According to r2SCAN+rVV10, ThSe2Br2 [P-1] has a formation enthalpy of -1.60 eV atom⁻¹.

At the r2SCAN+rVV10 level, La2SnS5 [Pbam, No. 55] shows an atomic volume of 22.5 Å³/atom.

According to diffusion Monte Carlo on cohesion (with LDA's fixed nodes), SiP (silicon phosphide) [R3m, No. 160] has a DMC cohesive energy of 4.18 eV atom⁻¹.

According to r2SCAN, Mn2FeCoP2 [Pmc21, No. 26] has a net magnetization of 0.00 Bohr magnetons per atom.

According to evGW0 from r2SCAN, H2S3 [Fdd2] has a minimum vertical QP gap in eigenvalue-only self-consistent GW with fixed W (evGW0) of 5.77 eV.

When Ba2ScSbO6 (Fm-3m) is measured, the band gap is 4.2 eV (powder, diffuse reflectance). At the HSE06 level, double perovskite Ba2ScSbO6 shows a computed band gap of 5.35 eV.

According to r2SCAN, ScPd2Si2(114) surface [I4/mmm, No. 139] has an E_surf of 1.47 J m-2.

According to rev-vdW-DF2, GaAsS3 [Cmc21, No. 36] has a mass density of 3.97 g/cm3 and a decomposition energy ΔEd (compound minus competing phases) of 70 meV atom⁻¹.

According to r2SCAN+rVV10, the (201) surface of BeFeTe2 [P-4m2] (remark: may be polar) has an E_surf of 0.59 J m-2.

According to DD-RSH-CAM, Sc2TiO5 [Cmc21, No. 36] has a computed DD-RSH-CAM direct–fundamental gap difference Eg,dir − Eg of 0.05 eV.

According to r2SCAN, ScTi2Co3 [P4/mmm, No. 123] (spin polarization neglected) has an atomic volume of 13.6 Å³/atom.

At the r2SCAN+rVV10 level, Si2BP [P2221, No. 17] shows a B0 of 122 GPa.

According to r2SCAN, NaCr2S4 [P2/m, No. 10] has an elastic shear modulus of 25 GPa and an elastic modulus (E) of 63 GPa.

According to HSE06, Zr3WN6 [Cmc21, No. 36] has a computed band gap of 2.60 eV.

At the r2SCAN level, Sc4SnS2(023) surface [Cmcm, No. 63] shows an E_surf of 1.07 J m-2.

According to r2SCAN+rVV10, PbS2 [P-3m1] has an elastic shear modulus of 15 GPa and an elastic modulus (E) of 40 GPa.

According to r2SCAN, Y2ScN3 [P-3m1] has a mass density of 5.40 g/cm3, a decomposition energy ΔEd (compound minus competing phases) of 52 meV atom⁻¹ and a cohesive energy (E_coh) of 6.42 eV atom⁻¹.

According to HSE06, LiBSe2 [I-42d] has a computed band gap of 2.83 eV.

As measured, Ti2O3 (R-3c) has a density of 4.585 g/cm³ (X-ray density) and a cohesive energy of 6.666 eV per atom. At the r2SCAN level, Ti2O3 (titanium(III) oxide) [Fddd, No. 70] (spin polarization neglected) shows a mass density of 4.53 g/cm3, a cohesive energy (E_coh) of 6.68 eV atom⁻¹ and a Fermi-level density of states of 0.561 per eV per atom.

According to G₀W₀@HSE06 with spin-orbit coupling, BeSnSb2 [I-42d, No. 122] has an E_inv (G0W0, negative for inverted bands) of 0.82 eV and an energy margin of the class assignment at the G0W0 level of 0.82 eV.

According to r2SCAN, K2NiH5 [P4/mmm, No. 123] (remark: the crystal is unstable) has a decomposition energy per H2 released of 0.58 eV per molecule.

At the HSE06 level, Cs2HgSnSe4 [I-42m, No. 121] shows a computed band gap of 2.40 eV.

At the r2SCAN level, CrZr3S6 [R-3, No. 148] shows an elastic shear modulus of 43 GPa and an elastic modulus (E) of 103 GPa.

At the r2SCAN level, K3YF6 [P21/c] shows a B0 of 34 GPa.